Within r²SCAN, HgBe3Te4 in P-43m, #215 is found to have a phononic thermal conductivity κph parallel to the crystallographic a axis at room temperature from the BTE at the r2SCAN level of 6.60 W/(m·K), a b-axis κl at room temperature obtained by solving the BTE with the r²SCAN functional of 6.60 W/(m·K), a c-axis κ_lat at room temperature from first-principles Boltzmann transport (r²SCAN) of 6.60 W/(m·K), a phonon MFP at 50% of cumulative κL at room temperature from the Boltzmann transport equation with r2SCAN of 52.7 nm, a Tr(κL)/3 of the isotopically pure material at room temperature (BTE, r2SCAN functional) of 6.86 W/(m·K) and a four-phonon contribution to the total scattering rate of heat-carrying phonons at room temperature (BTE, r2SCAN) of 12.5 %.
Within r2SCAN+rVV10, half-Heusler NdNiBi is found to have a volume per atom of 23.6 Å3/atom.
Within r2SCANh, NaTaS5 in P21/c, #14 is found to have a high-frequency dielectric constant of 5.67.
Within PBEsol, Sc3Se2S2 in C2/m, #12 is found to have an Allen–Dynes logarithmic average frequency of 21.4 meV and a λep⟨(ħω)²⟩ of 172 meV².
Within r²SCAN, CaLaCu4 in Imm2, #44 is found to have a bulk modulus of 64 GPa.
Within r2SCAN, at 300 K with vibrations, Mo4GaAlC2 in P-6m2, #187 is found to have a vibrationally corrected r²SCAN volume at room temperature of 13.35 Å3/atom.
Within r2SCAN, with independent particles, Sc6ZnTe2 in P-62m, #189 is found to have an extinction coefficient κ of the film at a wavelength of 248 nm of 1.98 and a n (film, λ = 248 nm) of 2.31.
SnSiTe3 in P21/c, #14 was studied in r²SCAN, where its heat of formation equals -0.14 eV per atom.
Within HSE06, CuGaTeSe in Pmm2, #25 is found to have a calculated minimum direct band gap of 0.54 eV. In the lab, CuGaTeSe (I-42d) shows a band gap of 1.4 eV (film, optical transmittance and reflectance).
Within r2SCAN+rVV10, Ti4Ni2As3 in P21/m, #11 is found to have a heat of formation of -0.87 eV per atom.
La6WO12(3-1-21) in R-3, #148 was studied in r²SCAN, where its surface energy equals 0.71 J/m^2.
Within r²SCAN, Sc2SnP in R-3m, #166 is found to have a shear modulus G of 43 GPa and a Young's modulus E of 110 GPa.
Within Boltzmann equation in r2SCAN, Zr3GeO8 in I-42m, #121 (temperature: 300, grain: 1) is found to have a mean κ_lat at room temperature obtained by solving the phonon Boltzmann equation with r2SCAN force constants of 4.61 W/(m·K), a r2SCAN BTE phonon thermal conductivity κph in the direction of poorest heat conduction at room temperature of 3.95 W/(m·K), a lattice thermal conductivity anisotropy ratio κ_max/κ_min at room temperature (BTE, r2SCAN) of 1.25, an average relative linewidth ⟨Γ/ω⟩ at room temperature from the r2SCAN phonon Boltzmann equation of 2.33 %, a ratio of coherence conductivity κc to total lattice thermal conductivity κL at room temperature (BTE with the r2SCAN functional) of 10.81 % and a κl,avg at room temperature and grain size d = 1 nm from r²SCAN Boltzmann transport calculations of 1.14 W/(m·K).
Within r2SCAN+rVV10, LiBa2AlSi2 in Ibam, #72 is found to have a shear modulus G of 24 GPa and a Young's modulus E of 60 GPa.
Sr2AlO3F in P4/nmm, #129 was studied in r²SCAN, where its shear modulus G equals 67 GPa and its Young's modulus E equals 168 GPa.
Within HSE06, zinc telluride in F-43m, #216 (temperature: 300) is found to have a largest principal value of the lattice thermal conductivity tensor at room temperature (HSE06, phonon BTE) of 17.29 W/(m·K), a mean phonon thermal conductivity κph at room temperature for isotopically pure material (Boltzmann transport, HSE06) of 17.95 W/(m·K), a four-phonon scattering fraction for heat-carrying phonons at room temperature (BTE, HSE06) of 19.2 %, a phonon MFP at 50% of cumulative κL at room temperature from the HSE06 Boltzmann transport equation of 346.6 nm, a κL along a at room temperature (HSE06, BTE) of 17.29 W/(m·K) and a bb component of the lattice thermal conductivity tensor at room temperature (BTE with HSE06 force constants) of 17.29 W/(m·K). When it is measured, the thermal conductivity is 0.18 W/(cm K) (cubic, 300 K).